Calculated properties

formula & symmetry & case & expt. & functional & remark & result \\
\hline
tetragonal Zr2FeIn & P4/mmm & (110) facet, slab thickness = 8.9 Å & - & DFT (PBEsol) & - & E_surf 1.50 J m⁻² \\
SnPt2O6 & - & neutral v_Pt center in a sheet, 27 atoms per supercell & - & r2SCAN meta-GGA & doubtful & valence band maximum below the vacuum level 7.94 eV \\
monoclinic Pd4Ag2Au & C2 & - & - & PET-OMAD-S (machine-learned potential) & - & bulk elastic modulus 160 GPa \\
rhombohedral PtNi3 & R-3m & - & - & MEAM (force field) & - & mean atomic volume 12.2 A^3/atom \\
SnSi3C & R3m & (11-20) surface, 5.5 Å film & - & optPBE-vdW & - & density of states N(E) averaged over approximately EF ± 0.2 eV 0.249 states/eV per atom \\
monoclinic La5YIn6 & C2/m & neutral v_In center (next to 6 In, 7 La and 1 Y), relative to the pure elements, supercell of 24 atoms & - & optPBE-vdW & doubtful: it includes the strain energy of another functional's geometry & ΔEf 1.50 eV \\
Zn5TeS2Se2 & P1 & - & - & optPBE-vdW & - & mean atomic volume 23.5 A^3/atom \\
CaY2Te3 & P-3m1 & neutral Y interstitial, 24-atom cell & - & MS0 & - & density of states N(E) averaged over approximately EF ± 0.4 eV 0.476 states/eV per atom \\
tetragonal InAlP2 & I-42d & (110) facet, slab thickness = 4.0 Å & - & N12 & - & electron affinity 3.42 eV \\
orthorhombic ScGaAlN3 & Cmc2_1 & neutral H_i center, 24 atoms per supercell & - & HSE06 hybrid DFT & - & calculated width of the largest electronic gap close to EF 3.407 eV; calculated gap between the highest occupied and lowest unoccupied levels 0.000 eV \\
monoclinic BaAgSbSe3 & P2_1/m & (010) facet, slab thickness = 4.2 Å & - & HSE06 hybrid DFT & - & electron affinity 2.73 eV \\
In5GaP5As & Pmm2 & neutral P vacancy (site 4 of 5), 24-atom cell, from the pure elements & - & r2SCAN meta-GGA & doubtful & ΔEf 2.96 eV \\
LaScCu4 & Cmmm & Fe substituting for Cu, 1 in 16 & - & HSE06 hybrid DFT & - & substitution energy 0.84 eV \\
NbWMo2 & P4/mmm & neutral Nb vacancy, 32-atom cell & - & r2SCAN meta-GGA & - & density of states N(E) averaged over approximately EF ± 0.4 eV 0.621 states/eV per atom \\
tetragonal CoPt5Cu4 & P4/mmm & (101) facet, slab thickness = 10.8 Å & - & HSE06 hybrid DFT & doubtful: it includes the strain energy of another functional's geometry & E_surf 1.87 J m⁻² \\
tetragonal CdAs2 & I4_122 & - & band gap 0.99 eV (300 K, optical absorption) & HSE06 hybrid DFT & - & calculated width of the largest electronic gap close to EF 0.973 eV; calculated gap between the highest occupied and lowest unoccupied levels 0.973 eV \\
rhombohedral Ba6Ni5O15 & R32 & Ge_Ni center (site 3 of 3), site fraction 1/5 & - & BLYP & doubtful & calculated width of the largest electronic gap close to EF 0.395 eV \\
tetragonal SrMoNiP2 & I-4m2 & (100) facet, slab thickness = 7.8 Å & - & HSE06 hybrid DFT & - & work function 3.95 eV \\
Cd5S4Se & I-4 & (100) surface, 13.9 Å film & - & HSE06 hybrid DFT & - & calculated Eg^dir 1.791 eV \\
high-temperature hexagonal BaAl2O4 & - & S_O center (5-fold site), site fraction 1/24 & - & MACE-MPA-0 (machine-learned potential) & - & substitution energy 3.62 eV \\
monoclinic TiZrS4 & C2/c & - & - & rev-vdW-DF2 & - & onset energy of strong light absorption (abs. coeff. 10/μm) 1.056 eV; spectral reflectance at 589 nm 48.30 %; refractive index at 589 nm 2.744; 589 nm extinction coefficient 2.686; refractive index at 193 nm 1.666; 193 nm extinction coefficient 1.837 \\
Ti2ZrMoTe8 & - & ultrathin sheet & - & DFT (PBEsol) & - & work function 4.80 eV \\
tetragonal CdGeN2 & I-42d & (110) facet, slab thickness = 8.6 Å & - & DFT (PBEsol) & - & valence band maximum below the vacuum level 5.63 eV \\
trigonal VPt2S6 & P-3m1 & Sb_V center, site fraction 1/4 & - & rVV10 & - & density of states N(E) averaged over approximately EF ± 0.4 eV 0.354 states/eV per atom; spin polarisation of the electronic states near the Fermi level 56.02 %; M_tot per cell 2.249 μ_B; largest on-site spin moment 0.904 μ_B \\
trigonal Sc2Hf3N4 & P-3m1 & (10-10) facet, slab thickness = 5.5 Å & - & HSE06 hybrid DFT & doubtful: it includes the strain energy of another functional's geometry & E_surf 2.76 J m⁻² \\
hexagonal MgIn2P2 & P6_3/mmc & (10-10) facet, slab thickness = 10.2 Å & - & r2SCAN meta-GGA & - & average nearest-neighbour interatomic distance 2.608 angstrom; slab thickness between the outermost nuclei 10.61 angstrom; shortest interatomic distance 2.571 angstrom \\
monoclinic CaAg2Cu9 & C2/m & neutral v_Cu center (site 3 of 3), 36 atoms per supercell & - & r2SCAN meta-GGA & - & density of states N(E) averaged over approximately EF ± 0.4 eV 0.317 states/eV per atom \\
C15 TaV2 & Fd-3m & Cd substituting for V, 1 in 16 & - & r2SCAN meta-GGA & - & cell parameter a 7.144 angstrom; average distance from the dopant site to its 6 nearest neighbors 2.624 angstrom; volume change per atom 1.736 % \\
triclinic AuTe2Br & P1 & - & - & r2SCAN+D3(BJ) & - & mean atomic volume 29.9 A^3/atom \\
trigonal LaSc3Al8 & P3m1 & - & - & r2SCAN+SOC & - & density of states N(E) averaged over approximately EF ± 0.4 eV 0.538 states/eV per atom \\
FeNb2S6 & C2/m & - & - & PBEsol+DMFT & - & largest paramagnetic-state d-shell local moment at long times 2.129 μ_B; maximum equal-time d-shell moment 2.421 μ_B \\
tetragonal TiRu5Si4 & P4/mmm & - & - & DFT (PBEsol) & - & mean atomic volume 12.7 A^3/atom \\